Computed values

Formula & Space group & Method & Volume [Å³ per atom] & expt. \\
\hline
Al2AmSe4 & Cccm & r2SCAN+rVV10 & 26 & - \\
triclinic C$_{30}$H$_{22}$Cl$_{6}$N$_{6}$Pd & P$\bar{1}$ & r2SCAN+rVV10 & 11 & - \\
La5PdSe8 & I-4 & r2SCAN+rVV10 & 26 & - \\
triclinic La$_{4}$As$_{2}$O$_{4}$S$_{5}$ & P1 & r2SCAN meta-GGA & 21 & - \\
monoclinic Rb$_{3}$NaCe$_{2}$S$_{6}$ & C2/m & r2SCAN+rVV10 & 28 & - \\
tetragonal Sr$_{2}$Au$_{3}$SnGe$_{4}$ & P$\bar{4}$m2 & r2SCAN meta-GGA & 22 & - \\
monoclinic Sn$_{2}$VCl$_{6}$ & P2$_{1}$/c & r2SCAN+U+rVV10 & 26 & - \\
monoclinic C$_{8}$H$_{6}$O$_{5}$Zn & C2/c & r2SCAN+rVV10 & 10 & volume = 10.34 Å³/atom (293 K, diffraction) \\
monoclinic Cs$_{2}$GeO$_{2}$S & C2/m & r2SCAN+rVV10 & 27 & - \\
tetragonal Pt$_{2}$ZnAl & P4/mmm & r2SCAN meta-GGA & 14 & - \\
Li2InAlF6 & Imm2 & r2SCAN meta-GGA & 13 & - \\
Sc2PdGa8 & P4/mmm & r2SCAN meta-GGA & 17 & - \\
triclinic C$_{20}$H$_{18}$N$_{4}$O$_{12}$S$_{2}$ & P$\bar{1}$ & r2SCAN+rVV10 & 10 & - \\
trigonal Li$_{3}$CeSb$_{2}$ & P$\bar{3}$m1 & r2SCAN meta-GGA & 23 & - \\
tetragonal TbAgSe$_{2}$ & I4$_{1}$md & r2SCAN meta-GGA & 25 & - \\
monoclinic CoPd$_{3}$Te$_{8}$ & C2/m & r2SCAN+rVV10 & 24 & - \\
monoclinic C$_{34}$H$_{22}$S$_{4}$ & C2/m & r2SCAN+rVV10 & 11 & volume = 11.16 Å³/atom (150 K, diffraction) \\
monoclinic MnSb$_{2}$O$_{6}$Te & C2/c & r2SCAN+U & 15 & - \\
Zn2(HPO3)2·5H2O & P-1 & r2SCAN meta-GGA & 10 & volume = 10.13 Å³/atom (diffraction) \\
tetragonal SrNi$_{4}$Si$_{4}$ & P4$_{2}$/nmc & r2SCAN meta-GGA & 14 & - \\
monoclinic LaRhGe & P2$_{1}$/c & r2SCAN meta-GGA & 22 & - \\
trigonal TlSrYCl$_{6}$ & P$\bar{3}$1c & r2SCAN+rVV10 & 32 & - \\
monoclinic Y$_{8}$PdAg$_{2}$ & C2/m & r2SCAN meta-GGA & 28 & - \\
Sr2Ag3Ga4Al & P-4m2 & r2SCAN meta-GGA & 22 & - \\
Hg6Si2O7 & C2/m & r2SCAN meta-GGA & 17 & volume = 16.74 Å³/atom (diffraction) \\
tetragonal KNaIn$_{2}$Cl$_{8}$ & I$\bar{4}$ & r2SCAN+rVV10 & 27 & - \\
tetragonal SrRuPH & P4/nmm & r2SCAN meta-GGA & 17 & - \\
tetragonal BaAu$_{3}$In$_{4}$ & P4/mmm & r2SCAN meta-GGA & 25 & - \\
tetragonal Sc$_{2}$Ir$_{5}$GaSi$_{2}$ & P4/mbm & r2SCAN meta-GGA & 15 & - \\
Cs6NpO6 & R-3 & r2SCAN+U & 25 & - \\
RbGa(NH2)4 & P4/n & r2SCAN+rVV10 & 9 & - \\
TiLiK$_{2}$Br$_{6}$ & #14 & r2SCAN+U+rVV10 & 28 & - \\